Computed values

## BiSnCoLa4 (P21/m, #11), neutral Co on the Sn site (Co(Sn)), pure-element reservoirs, 28-atom supercell
r2SCAN+rVV10 results
defect formation energy: 4.1 eV

## VTi2O5 (C2/c, #15), neutral O vacancy defect (Va(O)) (next to 3 Ti and 1 V), 32-atom host supercell
r2SCAN+D3(BJ) results
net μ_spin per cell: 12 μ_B
maximum local spin moment: 2.013 μ_B

## Sn3Ag2GeTe6 (P-1, #2), neutral O interstitial (O(i)), 36-atom host supercell
r2SCAN results
largest displacement of a host atom: 0.682 angstrom

## SnZn2Te4 (Fmm2, #42)
PBEsol results
calculated energy band gap: 0.2 eV

## wolframite-type magnesium tungstate (P2/c, #13), As at the O position (As(O)) (next to 1 W), 1 out of 16
r2SCAN results
net μ_spin per cell: 1 μ_B

## NbGe, film with its surfaces parallel to the (001) planes, ca. 10 Å thick, outermost niobium exchanged for tantalum
HSE12s results
workfunction: 4.2 eV

## CaAs2 (Pnma), (010) surface, 3.8 Å film
mTASK results
ionisation energy: 4.4 eV

## Ti2GeO6 (P42/mnm, #136)
PBEsol results
harmonic mean of the directional hole effective masses: 1.819 m_e

## PuCl3 (plutonium trichloride) (P63/m, #176), (0001) slab, 8.3-Å-thick slab
LDA+U+SOC results
ionisation energy: 7.1 eV

## Zn4Ag4Li (I4/mmm, #139)
SevenNet-0 (machine-learned potential) results
volume per atom: 16 A^3/atom

## Sn2ZrSe6 (P-3m1, #164)
HSE06+D3(BJ) results
calculated maximum gap around the Fermi energy: 1.114 eV
calculated E_LUMO − E_HOMO: 1.114 eV

## Sn4GeTe5 (I4, #79)
HSE06 results
calculated energy band gap: 0.7 eV

## NpY3H8 (Pm-3m, #221)
HSE06 results
remark: not the ground state; doubtful: the cells may be in different spin or electronic states, so their differences needn't come from the stated change
volume per atom: 12 A^3/atom

## Au4Pd2Ti (C2/m, #12)
mBEEF results
mean density of states in a window of roughly ±0.2 eV centred on E_F: 0.482 states/eV per atom

## CoHfSi (Pnma, #62)
LDA results
mean density of states in a window of roughly ±0.4 eV centred on E_F: 0.690 states/eV per atom

## K3OI (Pm-3m, #221)
HSE06 results
calculated maximum gap around the Fermi energy: 2.388 eV
calculated E_LUMO − E_HOMO: 2.388 eV

## Sn2PbSSe2 (I4/mmm, #139)
PBEsol results
bulk elastic modulus: 57 GPa

## InTi2ScC (P4/mmm, #123), neutral C interstitial (C(i)), pure-element reservoirs, 30-atom supercell
r2SCAN-L results
remark: doubtful: it includes the strain energy of another functional's geometry
defect formation energy: -0.6 eV

## Hf3Se2 (I4/mmm, #139), 2D sheet, 2 ML
rVV10 results
remark: doubtful
workfunction: 4.1 eV

## CaRuO3 (calcium ruthenium trioxide) (R-3c, #167)
PBEsol results
volume per atom: 11 A^3/atom
expt.: CaRuO3 (Pnma): volume 11.29 Å³/atom (diffraction)

## CaAl2O4 (monocalcium aluminate) (P21/m, #11), H at the O position (H(O)) (site 3 of 4), doped with 12.5% hydrogen
TPSS results
net μ_spin per cell: 1 μ_B
maximum local spin moment: 0.141 μ_B

## AlIrMo (Imma, #74), (001) slab, 11.2-Å-thick slab
HSE06 results
remark: doubtful: it includes the strain energy of another functional's geometry
surface energy σ: 2.1 J/m²

## WRu12 (Im-3), (001) surface, 10.7 Å film
HISS results
remark: doubtful: it includes the strain energy of another functional's geometry
surface energy σ: 3.1 J/m²

## Ni2Co2Ir4Al5Sc3 (Pm, #6)
r2SCAN results
average distance from Sc to its 8 nearest neighbors: 2.654 angstrom
average distance from Al to its 8 nearest neighbors: 2.616 angstrom

## HfZr3 (Pmm2), neutral Zr-on-Hf antisite, 32-atom cell, Hf-rich
MACE-MPA-0 (machine-learned potential) results
defect formation energy: 0.0 eV

## In5Ag4Au3 (Cm, #8), Cd at the In position (Cd(In)) (next to 4 Ag, 2 Au and 3 In), 1 out of 15
HSE06 results
substitution energy: 0.0 eV

## Y3Ca (P-6m2, #187), Zr at the Y position (Zr(Y)) (next to 12 Y), 1 out of 27
r2SCAN results
mean density of states in a window of roughly ±0.4 eV centred on E_F: 1.554 states/eV per atom

## La3HfBi5 (P63/mcm), Ta substituting for Hf, 1 in 4
r2SCAN results
mean density of states in a window of roughly ±0.4 eV centred on E_F: 0.287 states/eV per atom

## InY3Mg2 (P-3m1, #164), (11-20) slab, 10.6-Å-thick slab
PBEsol results
surface energy σ: 1.1 J/m²

## Zr4PtGa (I422), Hf substituting for Zr, 1 in 16
BEEF-vdW results
mean density of states in a window of roughly ±0.4 eV centred on E_F: 1.113 states/eV per atom

## SrCuO2, (100) film, about 9 Å thick, with Zn for the outermost Cu
PBEsol results
total magnetic moment per atom: 0.0 Bohr magnetons per atom

## Ni2Fe (I4/mmm, #139)
r2SCAN+rVV10 results
mean density of states in a window of roughly ±0.2 eV centred on E_F: 0.626 states/eV per atom
average v_F: 4.708 10⁵ m/s
spin polarization near the Fermi level: -52.01 %
maximum local spin moment: 2.908 μ_B